Computed values

* Sc₃PO₇ (space group R3m), F at the O position (4-fold site), 7.14% F: PBE total spin moment per cell 0.999 μ_B, largest on-site spin moment 0.277 μ_B
* PtNiGe₂ (100) surface (space group Pmn2₁), 5.5 Å film: PBE WF 4.5 eV
* Sb₂Se₃ (space group Pnma), two-dimensional crystal, 2 layers: PET-MAD-S 1.6+D3(BJ) (machine-learned potential) cleaving energy 0.4 J/m²
* chalcopyrite AgGaSe₂ (110) surface, 4.3 Å film: AM05 CBM depth below vacuum 3.7 eV
* AlGa₃Sb₄ (space group P4̄3m): PBE largest normal-mode wavenumber at the simulation cell's Brillouin-zone center 299.9 cm⁻¹, mixing enthalpy with respect to F4̄3m GaSb and F4̄3m AlSb 2.952 meV per atom
* Pb₂ZrTiO₆ (space group Pmm2): MACE-MPA-0 (machine-learned potential) (remark: doubtful: it relaxed to a cell whose proportions differ from the given one's by over 8%) cell volume per atom 15 Å³/atom
* lithium niobite (LiNbO₂): HSE06@PBE calculated minimum direct energy gap 2.430 eV
* Cu2Sb-type MnAlGe (001) surface (space group P4/nmm), 11.7 Å film: r2SCAN calculated electronic band gap 0.0 eV [observed: bulk MnAlGe (P4/nmm): band gap 0 eV (metallic, no gap)]
* CdZnSSe (112̄0) surface (space group P3m1), 4.1 Å film: PBE mean nearest-neighbour (NN) spacing 2.366 Å, slab thickness between the outermost nuclei 2.823 Å, shortest interatomic contact 2.272 Å
* GaBBi₂ (space group P3m1), neutral Ga vacancy, 36-atom cell: PBE+D3(BJ) N(E) within ~0.4 eV of E_F 0.215 states/eV per atom
* HfZr₂S₅Se (space group P3m1), Br at the Se position, 1 in 4: HSE06 (remark: doubtful) total spin moment per cell 0.500 μ_B, largest on-site spin moment 0.077 μ_B
* ZnSiN₂ (space group R3m): PBE cell volume per atom 11 Å³/atom
* K₅Te₃ (space group P1̄), P at the Te position (10-fold site), 1 in 12: MACE-MPA-0 (machine-learned potential) ΔE_sub 2.9 eV
* ZnS (space group Cm), Cu substituting for Zn (site 5 of 5), 1 in 15: PBEsol (remark: doubtful) total spin moment per cell 0.003 μ_B, largest on-site spin moment 0.003 μ_B
* AlGaSeS, sheet: PBEsol (remark: doubtful) CBM depth below vacuum 3.9 eV
* zinc-blende SnC (space group F4̄3m), neutral C vacancy, 32-atom cell: PBE mean outward relaxation of the nearest neighbours around the defect -0.065 Å, largest atomic shift in the host crystal 0.065 Å
* alpha-MgH₂ (001) surface (space group P4₂/mnm), 15.0 Å film: PBE+D3 (remark: doubtful: it includes the strain energy of another functional's geometry) γ_surf 0.9 J/m²
* Ga₂AlP₂As (space group P3m1), Si at the Al position, 1 in 4: MACE-MPA-0 (machine-learned potential) ΔE_sub 0.9 eV
* HfZrCl₈ (space group P2): PBE+D3(BJ) (remark: doubtful) CBM effective mass 6.03 mₑ
* orthorhombic GeS, two-dimensional crystal, 3 layers: HSE03 calculated minimum direct energy gap 1.819 eV [observed: bulk GeS (Pnma): smallest direct gap 1.6 eV (single crystal, room-temperature absorption)]
* LaAlO₃ (space group Cmcm), neutral Al vacancy (site 2 of 2), 30-atom cell: HSE06@PBE calculated widest gap in the density of states around E_F 3.970 eV, calculated ε(lowest unoccupied) − ε(highest occupied) 1.357 eV, total spin moment per cell 3 μ_B, largest on-site spin moment 0.410 μ_B [observed: undoped LaAlO3 (perovskite): band gap 5.6 eV (d-state bandgap)]
* Si₃C (space group P4̄m2), P at the Si position (next to 2 C), 8.33% P: PBEsol N(E) within ~0.4 eV of E_F 0.161 states/eV per atom
* ScHf3 (space group P63/mmc), (0001) surface, 7.6 Å film: PW91 (remark: doubtful: it includes the strain energy of another functional's geometry) γ_surf 1.7 J/m²
* SnGe₄Te₅ (space group Cm): MACE-MPA-0 (machine-learned potential) Voigt–Reuss–Hill shear modulus 13.90 GPa, modulus of elasticity (Hill average) 35.92 GPa, Voigt-Reuss-Hill Poisson ratio ν_VRH 0.292
* W₃MoS₅Te₂Se (space group Pm): PBE (remark: doubtful: it includes the strain energy of another functional's geometry) mixing enthalpy with respect to Pm W₃MoS₅Se₃ and Pm W₃MoS₅Te₃ 6.521 meV per atom
* ScAl3N4 (space group Pm-3m), neutral Al-on-Sc antisite, 32-atom cell: HSE06 calculated widest gap in the density of states around E_F 3.851 eV, calculated ε(lowest unoccupied) − ε(highest occupied) 3.851 eV
* Hg₃S₂Te (112̄0) surface (space group P3m1), 4.4 Å film: HSE06 calculated electronic band gap 2.0 eV
* NbZn₃, thin film exposing the (111) face, about 9 Å thick, with Ir for the outermost Zn: r2SCAN N(E) within ~0.2 eV of E_F 0.654 states/eV per atom
* B19 WIr (100) surface, 11.1 Å film: r2SCAN mean nearest-neighbour (NN) spacing 2.666 Å, slab thickness between the outermost nuclei 8.835 Å, shortest interatomic contact 2.638 Å
* AgNiSn2 (space group P-3m1): LDA cell volume per atom 19 Å³/atom
* Zn₅S₃Se₂ (112̄0) surface (space group R3m), 3.9 Å film: PBE mean nearest-neighbour (NN) spacing 2.295 Å, slab thickness between the outermost nuclei 2.469 Å, shortest interatomic contact 2.265 Å
* vacancy-ordered double perovskite Rb₂PdCl₆ (111) surface (space group Fm3̄m), 22.7 Å film: HSE06 calculated minimum direct energy gap 2.421 eV